Simulation summary

Compound	Space group	Theory	Result	measured
Co2TaAl3	Cmmm	PET-OMat-S (machine-learned potential)	G_VRH 61.55 GPa; modulus of elasticity (Hill average) 161.9 GPa; Poisson's ratio (Voigt–Reuss–Hill average) 0.315; longitudinal sound speed in the polycrystalline material 5.456 km/s; vt (polycrystal) 2.836 km/s; Debye temperature derived from elastic moduli 394.6 K	-
magnesite (magnesium carbonate)	-	PBEsol	G_VRH 67.30 GPa; modulus of elasticity (Hill average) 168.6 GPa; second-order elastic constant C11 257.7 GPa; second-order elastic constant C12 76.41 GPa; second-order elastic constant C13 60.73 GPa	shear modulus = 68 GPa (magnesite), Young's modulus = 169.7 GPa (magnesite), C11 = 259 GPa (ultrasonic), C12 = 75.6 GPa (ultrasonic), C13 = 58.8 GPa (magnesite, 298 K)
magnesium metaborate (MgB2O4)	C2/c	SevenNet-l3i5 (machine-learned potential)	G_VRH 73.82 GPa; modulus of elasticity (Hill average) 187.4 GPa; Poisson's ratio (Voigt–Reuss–Hill average) 0.270; longitudinal sound speed in the polycrystalline material 8.550 km/s; vt (polycrystal) 4.802 km/s; Debye temperature derived from elastic moduli 790.7 K	-
Mg2CdZnS4	P-42m	PET-OMat-S+D3(BJ) (machine-learned potential)	G_VRH 20.30 GPa; modulus of elasticity (Hill average) 54.95 GPa; frequency of the highest optical mode at Γ in the computed cell 356.6 1/cm; enthalpy of mixing ΔH_mix from the P-43m end members Mg3ZnS4 and Cd3ZnS4 0.653 meV atom⁻¹; Poisson's ratio (Voigt–Reuss–Hill average) 0.354; longitudinal sound speed in the polycrystalline material 5.201 km/s	-
KLi2Sb	R3m	PBEsol	G_VRH 9.91 GPa; modulus of elasticity (Hill average) 25.03 GPa; second-order elastic constant C11 56.60 GPa; second-order elastic constant C12 8.71 GPa; second-order elastic constant C13 0.80 GPa	-
La3ZnCd2	P4/mmm	PET-MAD-S 1.6 (machine-learned potential)	G_VRH 9.99 GPa; modulus of elasticity (Hill average) 27.93 GPa; second-order elastic constant C11 48.53 GPa; second-order elastic constant C12 42.23 GPa; second-order elastic constant C13 44.08 GPa; second-order elastic constant C33 50.97 GPa	-
Ba2HFI2	P-4m2	optB88-vdW	G_VRH 17.92 GPa; modulus of elasticity (Hill average) 45.74 GPa; second-order elastic constant C11 58.91 GPa; second-order elastic constant C12 24.90 GPa; second-order elastic constant C13 26.38 GPa	-
stannite Ag2CdGeSe4	I-42m	PBEsol	G_VRH 14.87 GPa; modulus of elasticity (Hill average) 41.01 GPa; second-order elastic constant C11 67.76 GPa; second-order elastic constant C12 50.51 GPa; second-order elastic constant C13 50.48 GPa; second-order elastic constant C33 69.35 GPa	-
Cd3As2O8	P-1	MACE-MPA-0 (machine-learned potential)	G_VRH 18.97 GPa; modulus of elasticity (Hill average) 50.84 GPa; Poisson's ratio (Voigt–Reuss–Hill average) 0.340; longitudinal sound speed in the polycrystalline material 3.911 km/s; vt (polycrystal) 1.926 km/s; Debye temperature derived from elastic moduli 259.0 K	-
SnSi6C7	I-4m2	PBEsol	G_VRH 162.5 GPa; modulus of elasticity (Hill average) 386.6 GPa; second-order elastic constant C11 463.3 GPa; second-order elastic constant C12 28.30 GPa; second-order elastic constant C13 132.4 GPa	-
TaRuP	F-43m	PET-OMat-S (machine-learned potential)	G_VRH 54.37 GPa; modulus of elasticity (Hill average) 149.2 GPa; second-order elastic constant C11 239.1 GPa; second-order elastic constant C12 172.0 GPa; second-order elastic constant C44 75.10 GPa; Poisson's ratio (Voigt–Reuss–Hill average) 0.372	-
Al2HfZn3	P4/mmm	PET-MAD-S 1.6 (machine-learned potential)	G_VRH 32.06 GPa; modulus of elasticity (Hill average) 86.97 GPa; second-order elastic constant C11 111.0 GPa; second-order elastic constant C12 98.39 GPa; second-order elastic constant C13 78.84 GPa; second-order elastic constant C33 184.1 GPa	-
Sc4P3N	Pm-3m	PBEsol	G_VRH 78.05 GPa; modulus of elasticity (Hill average) 190.9 GPa; frequency of the highest optical mode at Γ in the computed cell 392.9 1/cm; Poisson's ratio (Voigt–Reuss–Hill average) 0.223; longitudinal sound speed in the polycrystalline material 7.788 km/s; vt (polycrystal) 4.649 km/s	-
MoTa2W3	P4/mmm	PET-MAD-S 1.6 (machine-learned potential)	G_VRH 78.52 GPa; modulus of elasticity (Hill average) 207.8 GPa; second-order elastic constant C11 298.5 GPa; second-order elastic constant C12 147.8 GPa; second-order elastic constant C13 145.1 GPa; second-order elastic constant C33 288.0 GPa	-
Ge5S4Te	R-3m	PET-OMat-S (machine-learned potential)	G_VRH 34.46 GPa; modulus of elasticity (Hill average) 86.05 GPa; second-order elastic constant C11 98.53 GPa; second-order elastic constant C12 30.40 GPa; second-order elastic constant C13 41.87 GPa; second-order elastic constant C33 88.03 GPa	-
Au2InAlS2Se2	C2	PET-OMat-S (machine-learned potential)	G_VRH 11.29 GPa; modulus of elasticity (Hill average) 29.76 GPa; Poisson's ratio (Voigt–Reuss–Hill average) 0.318; longitudinal sound speed in the polycrystalline material 2.650 km/s; vt (polycrystal) 1.368 km/s; Debye temperature derived from elastic moduli 153.8 K	-
GaAlSb2	R3m	PBEsol	G_VRH 27.72 GPa; modulus of elasticity (Hill average) 70.29 GPa; second-order elastic constant C11 90.21 GPa; second-order elastic constant C12 31.76 GPa; second-order elastic constant C13 27.23 GPa; second-order elastic constant C33 101.5 GPa	-
Pt5PdSi3	Amm2	PET-OMat-S (machine-learned potential)	G_VRH 28.65 GPa; modulus of elasticity (Hill average) 81.89 GPa; Poisson's ratio (Voigt–Reuss–Hill average) 0.429; longitudinal sound speed in the polycrystalline material 3.982 km/s; vt (polycrystal) 1.403 km/s; Debye temperature derived from elastic moduli 193.4 K	-
Ba2HgO2Cl2	C2/m	PBEsol	G_VRH 14.27 GPa; modulus of elasticity (Hill average) 38.30 GPa; Poisson's ratio (Voigt–Reuss–Hill average) 0.342; longitudinal sound speed in the polycrystalline material 3.223 km/s; vt (polycrystal) 1.581 km/s	-
K4H2O2BrCl	Pm	SevenNet-l3i5 (machine-learned potential)	G_VRH 5.51 GPa; modulus of elasticity (Hill average) 14.67 GPa; Poisson's ratio (Voigt–Reuss–Hill average) 0.330; longitudinal sound speed in the polycrystalline material 3.155 km/s; vt (polycrystal) 1.588 km/s; Debye temperature derived from elastic moduli 185.8 K	-
BaCaSe2	R-3m	r2SCAN	G_VRH 27.12 GPa; modulus of elasticity (Hill average) 67.59 GPa; second-order elastic constant C11 76.24 GPa; second-order elastic constant C12 24.70 GPa; second-order elastic constant C13 30.50 GPa	-
LiLaRhSb	F-43m	PET-OMAD-S (machine-learned potential)	G_VRH 27.28 GPa; modulus of elasticity (Hill average) 74.19 GPa; second-order elastic constant C11 127.7 GPa; second-order elastic constant C12 68.21 GPa; second-order elastic constant C44 25.76 GPa; Poisson's ratio (Voigt–Reuss–Hill average) 0.359	-
MgAu2ZnGa	P3m1	PET-MAD-S 1.6 (machine-learned potential)	G_VRH 20.26 GPa; modulus of elasticity (Hill average) 56.24 GPa; second-order elastic constant C11 119.1 GPa; second-order elastic constant C12 54.52 GPa; second-order elastic constant C13 59.39 GPa; second-order elastic constant C33 183.3 GPa	-
TiMnRhPb	F-43m	MACE-MPA-0 (machine-learned potential)	G_VRH 35.78 GPa; modulus of elasticity (Hill average) 97.70 GPa; second-order elastic constant C11 136.1 GPa; second-order elastic constant C12 113.0 GPa; second-order elastic constant C44 72.78 GPa; Poisson's ratio (Voigt–Reuss–Hill average) 0.365	-